First-principles data

tetragonal HfNbO8Zr2 (No. 82) by MACE-MPA-0 (machine-learned potential) (remark: without LO-TO splitting) → highest zone-center phonon frequency 651 cm⁻¹
rhombohedral B2NP (No. 160) by LDA → formation energy -0.49 eV per atom
MoO2, sheet, +2% biaxial strain in its plane by PBEsol → electron affinity 5.91 eV
trigonal AlN3ScY (No. 156) by PBEsol → formation energy -1.60 eV per atom
rhombohedral Mg2O6SiTi (No. 146), uniaxial [1-100] strain of -3% by LDA → calculated smallest direct gap 3.361 eV
monoclinic FeS2Se2Zr2 (No. 8), -0.5% (001) biaxial strain by PBE → longest distance from Fe to its first shell of neighbours 2.460 Å, strain normal to the (001) plane 0.398 %
Ti3MoAl8 (Amm2), +1.5% uniaxial strain along [100], other dimensions held by PBEsol → density of states within about 0.4 eV of the Fermi level 0.574 states/eV per atom, energy relative to the unstrained cell 1.904 meV/atom, uniaxial stress, positive in tension 3.010 GPa
hexagonal C2Cr4SiZn (No. 187), -0.8% (0001) biaxial strain by PBEsol → lattice constant a 2.800 Å, lattice constant c 12.26 Å, density 6.490 g/cm³, mean distance to the nearest neighbour 2.091 Å, shortest distance from C to its first shell of neighbours 1.917 Å, longest distance from C to its first shell of neighbours 1.966 Å
monoclinic AsIn3PSb (No. 8), -1.2% (100) biaxial strain by PBE → volume 30.6 Å³ per atom
trigonal MgMnO2 (No. 156) by r²SCAN (remark: not the ground state) → net magnetic moment 1.25 μB per atom
ZrSnSSe3 (P3m1), +2% biaxial strain in the (0001) plane by PBE+D3(BJ) → strain normal to the (0001) plane -1.253 %
tetragonal ordered Mg0.5Zn0.5O (No. 123), ε = -2.4% along [110], all other strain components zero by GW (G0W0@PBE) → calculated smallest direct gap 4.268 eV [experiment: Mg0.5Zn0.5O (alloy, P63mc): band gap 4.5 eV (film)]
orthorhombic ordered Zr0.5Ti0.5O2 (No. 31), +2% (001) biaxial strain by LDA → mean electron effective mass 0.91 electron masses
monoclinic CoCrGe2 (No. 4) by vdW-DF2 (remark: doubtful: it includes the strain energy of another functional's geometry) → formation energy 0.35 eV per atom
monoclinic Ag2AlGaO4 (No. 12), lattice parameters set to Na2GaAlO4 values by PBEsol → calculated smallest direct gap 1.181 eV
orthorhombic CN2NbZr2 (No. 71), lattice parameters set to HfZr2CN2 values by PBE → density of states within about 0.2 eV of the Fermi level 0.367 states/eV per atom
rhombohedral nickel monoxide (NiO) (No. 166) by SevenNet-l3i5 (machine-learned potential) → shear modulus (Hill average) 81.65 GPa, Young's modulus (Hill average) 209.1 GPa, Poisson's ratio (Hill average) 0.281, longitudinal speed of sound in a polycrystal 6.378 km/s, transverse speed of sound in a polycrystal 3.521 km/s, elastic Debye temperature 553.1 K [experiment: shear modulus 89.5 GPa (trigonal, single crystal, 300 K, Hill average from single-crystal constants, ultrasonic pulse), Young's modulus 231.9 GPa (single crystal, 298 K, Voigt-Reuss-Hill average of measured pseudocubic elastic constants), Poisson's ratio 0.278 (trigonal, single crystal, 296 K, Hill average from single-crystal constants, ultrasonic pulse), longitudinal speed of sound 6.58 km/s (trigonal, single crystal, 296 K, Hill average from single-crystal constants, ultrasonic pulse), transverse speed of sound 3.614 km/s (trigonal, single crystal, 300 K, Hill average from single-crystal constants, ultrasonic pulse), Debye temperature 579.2 K (trigonal, single crystal, 296 K, from elastic constants, ultrasonic pulse)]
Al3P2As (P3m1), -0.5% uniaxial strain along [0001] by PBEsol → static dielectric constant 10.8
cubic FeRu (No. 221) by LDA (remark: doubtful: it includes the strain energy of another functional's geometry) → energy relative to the Cmmm structure -112.6 meV/atom
Zn5HgS3Te3 (P3m1) by r²SCAN → mean electron effective mass 0.13 electron masses
trigonal GaGeHSr (No. 156) by PET-OMat-S (machine-learned potential) (remark: without LO-TO splitting) → highest zone-center phonon frequency 1121 cm⁻¹
MgCdWGeO6 (R3) by r²SCAN → density 6.542 g/cm³, mean distance to the nearest neighbour 1.948 Å, lattice constant a 5.384 Å, lattice constant c 14.84 Å, mean distance from the W site to its 6 nearest neighbours 1.968 Å
rhombohedral Fe2Ni2Pt (No. 166) by MACE-MPA-0 (machine-learned potential) → volume 12.7 Å³ per atom
orthorhombic sodium magnesium fluoride (NaMgF3) (No. 63), relaxed from Cmcm by r²SCAN → bulk modulus 72 GPa [experiment: bulk modulus 54 GPa (powder, high-pressure XRD equation of state extrapolated to zero pressure)]